Simulation summary

Within HSE06 hybrid DFT, Bi2S6O21 in P-1 is found to have a computed electronic band gap of 5.95 eV. Within r2SCAN meta-GGA, HfTa2B2 in P4/mbm is found to have a computed electronic band gap of 0.00 eV. Ag2MgGeTe4 in I-4 was studied in HSE06 hybrid DFT, where its computed electronic band gap equals 1.09 eV. K2HfSi3O9 in P63/m was studied in HSE06 hybrid DFT, where its computed electronic band gap equals 6.67 eV. Ga2MgGeN4 in Pmn21 was studied in HSE06 hybrid DFT, where its computed electronic band gap equals 3.63 eV. AlHg2AgTe4 in I-42m was studied in HSE06 hybrid DFT, where its computed electronic band gap equals 0.97 eV. Ba2OI2 in Ibam was studied in HSE06 hybrid DFT, where its computed electronic band gap equals 4.14 eV. Within HSE06 hybrid DFT, VMg4O5 in C2/m is found to have a computed electronic band gap of 3.32 eV. Within r2SCAN meta-GGA, Fe6GeB2 in C2/m is found to have a computed electronic band gap of 0.00 eV. Measurements on CaZn2N2 (P-3m1) find a band gap of 1.8 eV (trigonal P-3m1, powder, 300 K, diffuse reflectance). Within r2SCANh, CaZn2N2 in P-3m1 is found to have a computed electronic band gap of 1.81 eV. Experimentally, MgO (Fm-3m) has a band gap of 7.8 eV (magnesia). rocksalt MgO was studied in SCAN, where its computed electronic band gap equals 5.76 eV. Na2SrO2 in P-3m1 was studied in r2SCAN meta-GGA, where its computed electronic band gap equals 3.34 eV.